1. monoclinic As3 Hf2 Mg2 Pt4 Sb1 (C2), -1.6% (001) biaxial strain: PBEsol calculated electronic band gap 0.00 eV
2. orthorhombic ordered Mg0.25Cd0.75O (Cmmm), ordered Imma structure: r²SCAN configurational energy (Cmmm ordering taken as zero) 0.000 meV/atom
3. orthorhombic intermetallic IrRhNiAg (Cmm2): PET-OMat-S (machine-learned potential) lowest zone-center optical phonon frequency (negative if imaginary) -93.49 cm-1
4. rhombohedral lithium iridium lead oxide LiIrPb2O6 (R3): LDA density of states within about 0.2 eV of the Fermi energy 0.403 states/eV per atom
5. 1T-PtSe2 (P-3m1), +0.75% biaxial strain in the (0001) plane: r2SCAN+D3(BJ) density of states within about 0.2 eV of the Fermi energy 0.194 states/eV per atom, mean Fermi velocity ⟨vF⟩ 3.641 10⁵ m/s, elastic strain energy 1.300 meV/atom, mean biaxial stress (tension positive) 1.240 GPa
6. monoclinic ferric arsenate (C2), using the FePO4 cell parameters: mBEEF calculated electronic band gap 2.39 eV
7. tetragonal magnesium cadmium zinc oxide Mg2CdZn2O5 (I-4m2): PBEsol bulk elastic modulus 127 GPa
8. tetragonal intermetallic ZnY2Pd3 (P4/mmm), +2% (001) biaxial strain: LDA V/N 18.2 Å³ per atom
9. chalcopyrite CuAlS2 (I-42d), +6.75% shear strain between [100] and [001]: PBEsol calculated Eg (direct) 1.585 eV [expt.: unstrained CuAlS2 (chalcopyrite, I-42d): band gap 3.35 eV]
10. WTaCo3Ir (R3m): HSE06 heat of formation 0.26 eV per atom
11. Sr4ZnCdGe4O2S12 (P-4): HSE06 heat of formation -1.37 eV per atom
12. BaPdSn3 (I4mm): r²SCAN a 4.920 Å, lattice constant c 11.28 Å, calculated density 7.297 g/cm³, average nearest-neighbor distance 2.873 Å [expt.: a = 4.879 Å (X-ray powder diffraction)]